When C6H2B2Cl2Se4 (P-1, No. 2) is calculated with HSE06+D3(BJ) (remark: doubtful), the orientationally averaged effective hole mass (harmonic average) is 2.832 m_0. When O4Os (I-42m, No. 121) is calculated with HSE06+D3 (remark: doubtful), the orientationally averaged effective hole mass (harmonic average) is 5.008 m_0. When Be4Mg2SeTe5 (Cm) (at 3 GPa) is calculated with DFT (PBEsol) (remark: doubtful), the orientationally averaged effective hole mass (harmonic average) is 0.377 m_0. We ran DFT (PBEsol) on Cs3MoO3H3 (R3) (on the lattice of Cs3MoO3F3) (remark: doubtful) and found that its orientationally averaged effective hole mass (harmonic average) is 8.809 m_0. We ran DFT (PBEsol) on HLa2LiO3 (Immm, No. 71) (strained +4.5% in shear between [100] and [010]) and found that its orientationally averaged effective hole mass (harmonic average) is 0.902 m_0, its energy difference ΔE with respect to the unstrained lattice is 4.987 meV/atom and its shear stress is 2.948 GPa. When CuSTeY (P2_1/c, No. 14) is calculated with r2SCAN meta-GGA, the orientationally averaged effective hole mass (harmonic average) is 0.457 m_0. When Al4GaN5 (I4/m, No. 87) is calculated with r2SCAN meta-GGA, the orientationally averaged effective hole mass (harmonic average) is 0.587 m_0. When MgCdZn4O6 (P3m1) is calculated with r2SCAN meta-GGA, the orientationally averaged effective hole mass (harmonic average) is 0.823 m_0. When KRhSe2 (R-3m, No. 166) is calculated with mBJ, the orientationally averaged effective hole mass (harmonic average) is 1.461 m_0. When Zn3Mg2S4Se (I-4m2) is calculated with DFT (PBEsol) (remark: doubtful), the orientationally averaged effective hole mass (harmonic average) is 0.464 m_0. When Hg3Mg2Te7Zn2 (R3m, No. 160) is calculated with WC, the orientationally averaged effective hole mass (harmonic average) is 0.126 m_0. We ran r2SCAN meta-GGA on layered LiCrO2 (R-3m) (remark: not the ground state) and found that its orientationally averaged effective hole mass (harmonic average) is 3.497 m_0 and its maximum local spin moment is 2.871 Bohr magnetons. Experiment gives it an ordered moment of 2.68 μB (for Cr, give or take 0.13). When B5AlN4P2 (R3) (+1% biaxial strain in the (0001) plane) is calculated with TASK, the orientationally averaged effective hole mass (harmonic average) is 0.667 m_0. When SrHOI (C2/m) is calculated with PBEsol+D3(BJ) (remark: doubtful), the orientationally averaged effective hole mass (harmonic average) is 1.262 m_0. When CdTiSi2O7 (C2) is calculated with DFT (PBEsol) (remark: doubtful), the orientationally averaged effective hole mass (harmonic average) is 2.716 m_0. When C2HgN2 (I-42d, No. 122) (at 6 GPa) is calculated with mBJ, the orientationally averaged effective hole mass (harmonic average) is 2.401 m_0. When B2CaF2O3 (P31m, No. 157) (in the unit cell of SrB2O3F2) is calculated with EV93 (remark: doubtful), the orientationally averaged effective hole mass (harmonic average) is 1.860 m_0. We ran HSE06 hybrid DFT on Nb2SbO7F (Cmmm) (-3% biaxial strain in the (001) plane) (remark: doubtful) and found that its orientationally averaged effective hole mass (harmonic average) is 1.958 m_0. When Br3OP (Pmn2_1, No. 31) (in the unit cell of POCl3) is calculated with rev-vdW-DF2, the orientationally averaged effective hole mass (harmonic average) is 1.231 m_0. When 3R-WS2 (R3m) (+4.5% shear strain between [1-100] and [11-20]) is calculated with GFN1-xTB (tight binding), the orientationally averaged effective hole mass (harmonic average) is 0.605 m_0, the energy difference ΔE with respect to the unstrained lattice is 8.998 meV/atom and the shear stress is 3.780 GPa. When WS2 (single layer, P63/mmc) is measured, the hole mass is 0.39 m_e (monolayer, film, 300 K, parabolic fit of ARPES bands). When cristobalite-type GeO2 (P4_12_12, No. 92) (biaxially strained by +1.6% in the (100) plane) is calculated with r2SCAN meta-GGA, the orientationally averaged effective hole mass (harmonic average) is 2.783 m_0, the energy difference ΔE with respect to the unstrained lattice is 0.667 meV/atom and the average in-plane normal stress (+ tensile, − compressive) is 0.762 GPa. When ClHOSr (P6_3mc, No. 186) is calculated with mBJ (remark: doubtful), the orientationally averaged effective hole mass (harmonic average) is 8.206 m_0. When Cu2HgS2SeSiTe (P1, No. 1) (under biaxial strain of -4.5% in the (001) plane, other dimensions fixed) is calculated with optPBE-vdW (remark: doubtful), the orientationally averaged effective hole mass (harmonic average) is 0.601 m_0. When Ga4TeSe3 (P63mc) (+1% uniaxial strain along [1-100]) is calculated with rev-vdW-DF2 (remark: doubtful: the gap is so narrow that the bands may be inverted), the orientationally averaged effective hole mass (harmonic average) is 0.111 m_0.